Within PBE, VFe2Al in Fm-3m is found to have a unit-cell edge length a of 5.719 Å, a mass density of 6.734 g/cm^3, an average nearest-neighbor distance of 2.476 Å, a shortest Fe nearest-neighbour distance of 2.476 Å and a largest Fe–ligand distance in the first coordination shell of 2.476 Å. In experiments on it, a = 5.761 Å.
Within PBEsol, cubic PbTiO₃ (Pmmm initial structure) is found to have an E_f of -2.35 eV atom⁻¹. In experiments on PbTiO3 (P4mm), the formation enthalpy is -1194 kJ/mol (298 K, Kubaschewski's thermochemical tables).
Within PBEsol, ordered Ba₀.₅Sr₀.₅ZrO₃ in Pmm2, #25 (uniaxial strain ∥ [010]: -1.5%, transverse dimensions constant) is found to have a me* of 0.77 m_0.
RbCuScN₂ in P4̄m2, #115 (uniaxial strain ∥ [100]: +3%, transverse dimensions constant) was studied in PBE, where its DOS near EF (about ±0.2 eV) equals 0.532 states/eV per atom, its spin polarization around the Fermi energy equals 19.72 %, its maximum spin magnetic moment on a single atom equals 0.189 Bohr magnetons, its strain energy per atom equals 4.670 meV per atom and its uniaxial stress (tension positive) equals 2.729 GPa.
MnN in Fm3̄m, #225 was studied in PBEsol, where its average volume per atom equals 8.3 Å^3/atom.
Within SevenNet-l3i5 (machine-learned potential), ZrV₃Si₈ in C222, #21 is found to have an average volume per atom of 13.7 Å^3/atom.
Within LDA, MgGaAlSe4 in I-4 is found to have an average volume per atom of 24.3 Å^3/atom.
Mo₃ReS₈ in P6̄m2, #187 was studied in r²SCAN+D3(BJ), where its DOS near EF (about ±0.4 eV) equals 0.258 states/eV per atom.
Within PBE, Bi3SbSeTe5 in Cm is found to have a me* of 0.12 m_0.
Within PBE, ordered Sc₀.₅Ga₀.₅N in P3m1, #156 (strained +1.8% in shear between [112̄0] and [0001]) is found to have a me* of 0.27 m_0.
Within PBE, alpha-GaN (+3.6% equibiaxial strain in (0001)) is found to have a lowest zone-center optical phonon frequency (negative if imaginary) of 137.6 cm-1.
GeSb₄Se₄ in P3̄m1, #164 was studied in LDA (remark: doubtful), where its single-crystal elastic constant C44 equals 42.41 GPa and its Poisson's ratio (Hill) equals 0.236.
Within PBE+U, AgNiAlF₆ in P321, #150 is found to have an E_f of -2.69 eV atom⁻¹.
Within PBEsol, ScPO4 in I-4 is found to have a computed energy gap of 5.22 eV. Experiment gives ScPO4 (I41/amd) an optical gap of 7.5 eV (powder, exciton peak in VUV luminescence excitation spectrum).
Within PBEsol, SnSiC2 in P-4m2 (on the lattice of TiSiC2) is found to have an average nearest-neighbor distance of 1.914 Å and an average distance from the Sn site to its 4 nearest neighbors of 2.077 Å.
CuSe in P4/nmm, #129 was studied in LDA, where its computed energy gap equals 0.00 eV.
Ni₃Cu₃Sn₂ in R3̄m, #166 was studied in optB88-vdW (remark: doubtful: it includes the strain energy of another functional's geometry), where its E_f equals 0.03 eV atom⁻¹.
TiWTaC3 in P3m1 (-1.5% biaxial strain in the (0001) plane, other dimensions held) was studied in PET-MAD-S 1.6 (machine-learned potential), where its strain energy per atom equals 9.088 meV per atom and its mean in-plane stress (negative in compression) equals -9.551 GPa.
HgBa2CdO4 in P4/mmm was studied in SevenNet-l3i5 (machine-learned potential), where its single-crystal elastic constant C44 equals 3.61 GPa and its Poisson's ratio (Hill) equals 0.364.
Within SevenNet-l3i5 (machine-learned potential), Cd₄CI₄ in I4/mmm, #139 is found to have an E_f of 0.13 eV atom⁻¹.
ordered W₀.₅Mo₀.₅SSe in P6̄m2, #187 was studied in PET-OMAD-S+D3(BJ) (machine-learned potential), where its incompressibility equals 79 GPa.
GaAlP2 in R3m (-3% biaxial strain in the (0001) plane) was studied in PBE, where its unit-cell edge length a equals 3.767 Å, its unit-cell edge length c equals 19.70 Å, its mass density equals 3.264 g/cm^3, its average nearest-neighbor distance equals 2.288 Å, its shortest P nearest-neighbour distance equals 2.218 Å and its largest P–ligand distance in the first coordination shell equals 2.360 Å.
Within r2SCAN, ordered GeS₀.₂₅Se₀.₅Te₀.₂₅ in Pmm2, #25 (remark: doubtful: it includes the strain energy of another functional's geometry) is found to have an E_f of -0.09 eV atom⁻¹.
Within PBEsol, Pd in Fm3̄m, #225 (remark: doubtful) is found to have an incompressibility of 207 GPa. Experimentally, Pd (Fm-3m) has a bulk modulus of 180.8 GPa (300 K).